Computed values

PET-OMAD-S (machine-learned potential) gives CrFeB₈ (P2/m) an incompressibility of 267 GPa.
DFT (r2SCAN) gives LaYCu₂In₆ (Amm2) an E_f of -0.42 eV/atom.
DFT (PBEsol) gives SrRuRhP₂ (I4̄m2) a room-temperature resistivity of 33.7 μΩ cm.
DFT-LDA gives LiCaCoH₆ (F4̄3m) (ε_biax = +2% in the (110) plane) an average volume per atom of 8.2 Å3/atom.
DFT-LDA predicts that InVO₄-III (ε_biax = -1.5% in the (100) plane) has a total energy per atom referenced to zero strain of 2.125 meV atom⁻¹ and a mean biaxial stress (tension positive) of -1.699 GPa.
AM05 gives Li2ClI (I-42d) (+3% biaxial strain in the (001) plane) an average high-frequency dielectric constant of 2.898, a directionally averaged long-wavelength refractive index of 1.702 and an optical birefringence (extraordinary minus ordinary) of 0.004.
hybrid DFT (HSE06) predicts that La₂CdCu (P4/mmm) has an elastic constant C13 of 36.58 GPa, an elastic constant C33 of 61.67 GPa, an elastic constant C44 of 27.90 GPa, a Poisson's ratio νH in the Hill approximation of 0.313, a longitudinal sound velocity vl (polycrystalline) of 3.271 km/s and a transverse acoustic velocity vT in polycrystalline form of 1.707 km/s.
DFT (PBEsol) gives ZrAgCd₂ (P4/mmm) an elastic constant C13 of 86.70 GPa, an elastic constant C33 of 121.1 GPa, an elastic constant C44 of 58.03 GPa, a directionally averaged bare plasma frequency of 4.761 eV, an intraband plasma energy for polarisation parallel to the basal plane of 5.182 eV and a Drude plasma energy ħω_p along the c axis of 3.781 eV.
PET-OMat-S+D3(BJ) (machine-learned potential) predicts that MgHgZn₂Te₄ (I4̄2m) has an incompressibility of 43 GPa.
DFT (PBEsol) gives Sb₂SiO₅ (Cmc2₁) a theoretical density of 5.442 g/cm3, a mean nearest-neighbour distance of 1.830 angstrom, a cell length a of 15.33 angstrom, a b-axis lattice constant of 5.265 angstrom, a c-axis lattice parameter of 5.316 angstrom and an avg. NN distance at the Sb site (6 neighbors) of 2.321 angstrom.
DFT (r2SCAN) gives RbHgBiF₆ (P312) (remark: doubtful) a hole conductivity effective mass (directional harmonic mean) of 5.111 m₀.
DFT (PBEsol) predicts that BeO (P4₂/mnm) (+4.5% strain along the [100] axis, no transverse cell relaxation) has a total energy per atom referenced to zero strain of 14.51 meV atom⁻¹ and a uniaxial stress (tension positive) of 14.20 GPa.
DFT-LDA predicts that Mo₂PtAu (Cmmm) (cell parameters taken from Nb₂PtAu) has a calculated band gap Eg of 0.00 eV.
LMBJ predicts that K4TlF5 (I4) (on the lattice of Rb4TlF5) has a calculated lowest direct bandgap of 6.705 eV.
RPA@r2SCAN gives Ta₂WRh (Fm3̄m) an E_f of -0.24 eV/atom.
DFT (r2SCAN) gives Ba₂MgF₆ (P3̄m1) an average volume per atom of 14.3 Å3/atom.
hybrid DFT (HSE06) gives Sr₂CaIn₂As₄ (C2/m) a theoretical density of 4.647 g/cm3, a mean nearest-neighbour distance of 2.758 angstrom, a cell length a of 14.53 angstrom, a b-axis lattice constant of 4.310 angstrom, a c-axis lattice parameter of 11.07 angstrom and an angle between the a and c axes of the conventional cell of 129.9 degrees.
DFT (PBEsol) predicts that Mg2Zn5STe6 (R3m) has a hole conductivity effective mass (directional harmonic mean) of 0.283 m₀.
hybrid DFT (HSE06) predicts that InGa2Al2P5 (I-4m2) has an E_f of -0.55 eV/atom.
DFT (PBEsol) gives Mg₂Zn₃S₅ (R3m) a static dielectric constant of 8.1.
DFT-LDA predicts that Ti₂VAlC₂ (P3m1) (cell parameters taken from Ti₂NbAlC₂) has an electronic DOS in a window of about ±0.4 eV centered on the Fermi energy of 0.403 states/eV per atom.
r2SCAN+D3(BJ) gives MgTe (R-3m) an average volume per atom of 32.8 Å3/atom. In the lab, MgTe (P63mc) shows a volume of 33.00 Å³/atom (diffraction).
PET-OMat-S (machine-learned potential) gives HfTaO₄ (I4₁md) a lowest q = 0 optical phonon frequency ν_opt (minus sign if imaginary) of 84.38 cm^-1.
DFT (r2SCAN) predicts that La₃SnO (Pm3̄m) (ε_biax = +0.8% in the (001) plane) (remark: without LO-TO splitting) has a top zone-centre optical mode of 342 cm^-1.